First-principles data

r2SCAN+D3(BJ) predicts that Au₃F₂S (space group Immm) has a cell volume per atom of 16.6 Å^3/atom.

HSEsol predicts that ordered K₀.₅Li₀.₅F (space group C2/m) has a theoretical Eg of 8.14 eV.

GGA-PBEsol predicts that ordered Y₃Al₀.₅Ga₀.₅Se₂ (space group C2/m) (under biaxial strain of +0.5% in the (001) plane) (remark: without LO-TO splitting) has a maximum zone-center phonon frequency (no LO-TO splitting) of 296 cm^-1.

r2SCAN+SOC predicts that Al₄Cu₂Ir (space group Cmmm) has a ΔHf of -0.52 eV/atom.

HSE gives CaIrSn (space group P4/nmm) a lowest zone-centre optic mode frequency (negative when imaginary) of 92.39 cm^-1.

r²SCAN predicts that CaMgBiH (space group P4/nmm) has a theoretical Eg of 0.48 eV.

r²SCAN predicts that AuKRbSb (space group Ama2) has a static dielectric constant κ of 11.7.

r²SCAN gives RhW (space group Pmma) a ΔHf of -0.14 eV/atom.

r²SCAN predicts that AlAs₃BGa (space group P3m1) ((0001) in-plane biaxial strain of +3%, no out-of-plane cell relaxation) has a theoretical Eg of 0.30 eV.

r²SCAN predicts that PbSe₂Sn₃Te₂ (space group Cmmm) has a cell volume per atom of 30.5 Å^3/atom.

SevenNet-l3i5 (machine-learned potential) gives AuBa₂NaO₄ (space group P4/mmm) (remark: without LO-TO splitting) a maximum zone-center phonon frequency (no LO-TO splitting) of 556 cm^-1.

GGA-PBEsol predicts that ZnAlPSe (space group R3m) has a ΔHf of -0.62 eV/atom.

r²SCAN gives ordered EuSe₀.₅Te₀.₅ (space group Pmmn) a cell volume per atom of 31.6 Å^3/atom.

r2SCAN-L predicts that A15 Nb3Sn (space group Pm-3n) has a ΔHf of -0.17 eV/atom. When NbSn0.3333 (alloy, Pm-3n) is measured, the formation enthalpy is -21.59 kJ/mol (298 K, Knudsen effusion mass spectrometry at high temperature).

GGA-PBEsol predicts that Ti3Mo2WB6 (space group C2) has a DOS near EF (about ±0.4 eV) of 0.230 states/eV per atom, a Hill shear modulus of 231.1 GPa, an E_Hill of 545.9 GPa, a Poisson's ratio from the Hill-averaged bulk and shear moduli of 0.181, a longitudinal wave velocity of the polycrystalline aggregate of 8.612 km/s and a polycrystalline transverse sound velocity of 5.372 km/s.

GGA-PBEsol gives Li2PbGeS3Se (space group Cm) (-2% biaxial strain in the (010) plane) a cell volume per atom of 20.5 Å^3/atom.

r²SCAN predicts that Cu₈F₆S (space group R3̄) has a volumetric mass density of 5.981 g/cm³, a mean nearest-neighbor separation of 1.972 angstrom, an a of 7.807 angstrom and an average Cu-site bond length (first coordination sphere) of 2.000 angstrom.

DFT-LDA predicts that Al₃Hf₃Si₂Zn (space group P6̄2m) has a DOS near EF (about ±0.2 eV) of 0.505 states/eV per atom.

r²SCAN gives CaCdCs₂Sb₂ (space group P4̄m2) a ΔHf of -0.81 eV/atom.

HSE predicts that CsScSeTe (space group R3m) (with the lattice vectors of CsYSeTe) has a theoretical direct gap Eg,dir of 2.333 eV.

GGA-PBEsol predicts that SrMgO2 (space group P4/nmm) (on the lattice of BaMgO2) has a theoretical direct gap Eg,dir of 2.763 eV.

OFR2 predicts that AsGa₂Ti₆ (space group P6̄2m) has a DOS near EF (about ±0.2 eV) of 0.756 states/eV per atom.

HSE predicts that ordered Cd₀.₂Zn₀.₈S₀.₆Te₀.₄ (space group R3m) (under biaxial strain of -1.5% in the (112̄0) plane) has a theoretical direct gap Eg,dir of 1.276 eV, a strain energy of 3.594 meV/atom and a direction-averaged in-plane stress σip (positive for tension) of -1.561 GPa.

GGA-PBEsol gives Ca₂H₄Pt (space group I4/mmm) a ΔHf of -0.66 eV/atom.